Computed values

## InCuAu2Sn2 (space group Immm)
r2SCAN meta-GGA results
remark: doubtful: it relaxed to a cell whose proportions differ from the given one's by over 8%
density of states within about 0.2 eV of the Fermi energy: 0.370 states/eV per atom

## Cd5S3Se2 (space group No. 160)
DFT (PBEsol) results
reciprocal of the direction-averaged inverse hole effective mass: 0.232 m_0

## WReS4 (space group No. 164)
PBE+D3(BJ) results
formation energy per atom: -0.7 eV per atom

## Sn5S3Te2 (space group No. 139)
DFT-LDA results
ρ: 6.019 g/cm3
average nearest-neighbor distance: 2.824 Å
lattice parameter a: 4.205 Å
length of lattice vector c: 29.49 Å
average nearest-neighbor distance at the 6-coordinate Sn site: 2.970 Å

## ZnLi (space group No. 221)
DFT (PBEsol) results
remark: without LO-TO splitting
ω_max(Γ): 357 cm^-1

## Ti2Al3C4 (space group No. 194)
r2SCAN meta-GGA results
ρ: 3.859 g/cm3
average nearest-neighbor distance: 2.039 Å
lattice parameter a: 3.241 Å
length of lattice vector c: 21.26 Å
average nearest-neighbor distance at the 6-coordinate Ti site: 2.275 Å

## Dy2IrNi (space group No. 225)
PET-OMat-S (machine-learned potential) results
cell volume per atom: 20 Å³ per atom

## Na2NbBiO6 (space group No. 148)
MACE-MPA-0 (machine-learned potential) results
single-crystal elastic constant C44: 34.17 GPa

## Al2NP (space group No. 156)
DFT-LDA results
formation energy per atom: -0.8 eV per atom

## Li3Co4NbO8 (space group No. 12)
PBE+U results
formation energy per atom: -2.0 eV per atom

## CoCuAl (space group No. 156)
DFT (PBEsol) results
intraband plasma energy for polarisation parallel to the basal plane: 4.661 eV
c-axis Drude plasma frequency: 5.376 eV
orientation-averaged ρλ product: 9.413 10⁻¹⁶ Ω m²
basal-plane ρλ: 8.627 10⁻¹⁶ Ω m²
ρ0 × λ (∥ c): 11.51 10⁻¹⁶ Ω m²
ν_VRH: 0.323

## Cd2BiAsS6 (space group P-31m)
PET-OMat-S (machine-learned potential) results
remark: without LO-TO splitting
ω_max(Γ): 310 cm^-1

## B20 MnSi (space group P213), -2.4% biaxial strain in the (001) plane, other dimensions held
DFT (PBEsol) results
density of states within about 0.2 eV of the Fermi energy: 0.758 states/eV per atom
spin polarisation of the electronic states near the Fermi level: -19.61 %
largest on-site spin moment: 0.802 μB
half-trace of the in-plane stress tensor (compression negative): -14.48 GPa
lab value: unstrained MnSi (cubic B20, P213): ordered moment = 0.4 μB (for Mn, 0 K)

## ZnAl2Se4 (space group I-4), -3% uniaxial strain along [001]
DFT (PBE) results
reciprocal of the direction-averaged inverse hole effective mass: 0.492 m_0
energy relative to the unstrained structure: 2.684 meV/atom
stress along the uniaxial loading direction (positive for tension): -1.111 GPa

## hexagonal close-packed Re, +1.6% uniaxial deformation along [1-100]
PET-OMat-S (machine-learned potential) results
cell volume per atom: 15 Å³ per atom
lab value: unstrained Re (P63/mmc): volume = 14.71 Å³/atom (diffraction)

## MgY2O4 (space group No. 139)
HSE06@PBE results
computed direct gap Eg,dir: 4.972 eV

## GaS, sheet, +1.6% uniaxial strain in its plane, at right angles to a shortest lattice vector, other dimensions held
revPBE+D3(BJ) results
lowest ω_opt(Γ) (< 0 if imaginary): 66.21 cm^-1

## GaTe, sheet
optB88-vdW results
electron band mass: 0.29 m_0

## ScGaAl2N4 (space group No. 156), +1.5% (0001) biaxial strain
DFT (PBEsol) results
lattice parameter a: 3.262 Å
length of lattice vector c: 10.25 Å
ρ: 3.947 g/cm3
average nearest-neighbor distance: 1.935 Å
min. Ga–1NN distance: 1.973 Å
distance from Ga to its farthest first-shell neighbor: 1.973 Å

## FeCo6Pt7 (space group P4/mmm), -1% biaxial strain in the (001) plane
DFT (PBE) results
computed band-gap energy: 0.0 eV

## CuAu-ordered Ga2AsP (space group P-4m2), -3% biaxial strain in the (001) plane
DFT (PBEsol) results
lattice parameter a: 3.805 Å
length of lattice vector c: 5.691 Å
ρ: 4.945 g/cm3
average nearest-neighbor distance: 2.360 Å
min. As–1NN distance: 2.407 Å
distance from As to its farthest first-shell neighbor: 2.407 Å

## HfGeSi4N8 (space group No. 82)
DFT (PBEsol) results
formation energy per atom: -1.0 eV per atom

## Mn2HfTiO6 (space group No. 146), +0.5% (0001) biaxial strain
DFT-LDA results
total magnetic moment per atom: 0.0 Bohr magnetons per atom

## YInO3 (space group R32)
GW (G₀W₀@PBE) results
computed direct gap Eg,dir: 4.223 eV

## HfZrTi2S8 (space group No. 35), (001) in-plane biaxial strain of +2%, no out-of-plane cell relaxation
DFT (PBE) results
reciprocal of the direction-averaged inverse hole effective mass: 0.288 m_0
energy relative to the unstrained structure: 8.288 meV/atom
half-trace of the in-plane stress tensor (compression negative): 3.064 GPa

## WMoReS6, 2D form, uniaxial ΔL/L0 = +2.4% along the in-plane direction orthogonal to a shortest lattice vector
PET-OMat-S (machine-learned potential) results
energy relative to the unstrained structure: 6.260 meV/atom
uniaxial membrane stress (negative in compression): 2.763 N/m

## Mo2SeS3, 2D form
RPBE results
computed band-gap energy: 1.5 eV

## HfZrO4 (space group No. 11)
TPSS results
remark: doubtful: the differences between the cells may be largely numerical noise or rounding
electron band mass: 0.88 m_0

## ZrSnHf2Si2O12 (space group No. 5), -1% uniaxial deformation along [010]
DFT-LDA results
computed direct gap Eg,dir: 3.861 eV

## ScGe2SbTe5 (space group No. 156), (0001) in-plane biaxial strain of +1%, no out-of-plane cell relaxation
PBEsol0 results
computed band-gap energy: 1.3 eV

## GaAlNP (space group No. 6), [010], [100] shear strain component = +4.5%
PET-OMat-S (machine-learned potential) results
energy relative to the unstrained structure: 5.220 meV/atom
shearing stress (τ): 2.302 GPa

## YInGaP3 (space group No. 12)
DFT (PBEsol) results
average nearest-neighbor distance at the 6-coordinate P site: 2.715 Å